- Li4Cu3FeF12 (P-1): PBE+U net moment 0.35 μB per atom
- YSc2InN4 (P2/m), +1.2% biaxial strain in the (001) plane: DFT-PBEsol mean electron mass 0.27 electron masses
- θ-CuGa2 (P4/mmm), +4.5% biaxial strain in the (001) plane: DFT (LDA) strain normal to the (001) plane -2.889 %
- Ni4AgCuSn2 (Pm), +3% shear strain between [001] and [010]: DFT-r2SCAN calculated band gap 0.00 eV
- NaLi3H4 (Pmmm): HSE06@PBE calculated band gap 4.39 eV
- GaAl3PSbAs2 (Amm2): vdW-DF2 calculated smallest direct gap 0.823 eV
- HfO2 (Pca21), +3% biaxial strain in the (001) plane: DFT (LDA) volume 11.2 Å³ per atom [experiment: unstrained HfO2 (P21/c): volume 11.53 Å³/atom (diffraction)]
- Mg2SSe (R3m): DFT-r2SCAN hole mass (harmonic mean over directions) 0.713 m_e
- Ga2PN (P-4m2): LAK volume 16.0 Å³ per atom
- LiPb (Pmmn): PBE+D3(BJ) (remark: doubtful) energy relative to the P-6m2 order 17.32 meV/atom
- As2SeS2, sheet, +2% biaxial strain in its plane: RPBE ionization potential 5.73 eV
- AlBNSb (P-6m2): PBE+D3(BJ) bulk modulus 74 GPa
- GeSiC2 (R3m), +1% biaxial strain in the (11-20) plane, other dimensions held: GFN1-xTB (tight binding) calculated band gap 2.06 eV
- AgZn2InTe4 (I-42m): DFT-PBEsol energy of formation -0.30 eV per atom
- δ-hafnium nitride: PET-OMat-S (machine-learned potential) bulk modulus 255 GPa [experiment: bulk modulus 260 GPa]
- tritungsten carbide (Pnma), -1.6% biaxial strain in the (010) plane: DFT-r2SCAN density of states within about 0.4 eV of the Fermi level 0.402 states/eV per atom, energy relative to the unstrained cell 13.09 meV/atom, mean in-plane stress, positive in tension -9.912 GPa
- ilmenite-type zinc metastannate (R-3), +1% biaxial strain in the (10-10) plane: revPBE+D3(BJ) calculated band gap 1.45 eV [experiment: unstrained ZnSnO3 (R-3): optical gap 3.7 eV (at an unstated temperature, by optical absorption)]
- CuInO2 (P4mm), at 9 GPa: DFT-PBEsol (remark: doubtful) lattice constant c 2.925 Å, change in volume -8.502 %
- GeSn5 (P3m1): PET-OMat-S (machine-learned potential) volume 34.6 Å³ per atom
- CaSrTi2O6 (Amm2): DFT-r2SCAN lattice constant a 7.734 Å, lattice constant b 5.496 Å, lattice constant c 5.541 Å, density 4.504 g/cm³, mean distance to the nearest neighbour 2.016 Å, shortest distance from Ti to its first shell of neighbours 1.863 Å
- ZrRuSi (P-62m), +4.5% shear strain between [1-100] and [11-20]: DFT-PBEsol density of states within about 0.2 eV of the Fermi level 0.450 states/eV per atom, energy relative to the unstrained cell 11.49 meV/atom, shear stress 5.169 GPa
- HfSnS2Se2, sheet: DFT (LDA) energy of formation -0.84 eV per atom
- In4Ga2P3As3 (Cm), -1% biaxial strain in the (001) plane: DFT-PBE volume 25.9 Å³ per atom
- BaSrMgTeO6 (F-43m): DFT-r2SCAN mean electron mass 0.38 electron masses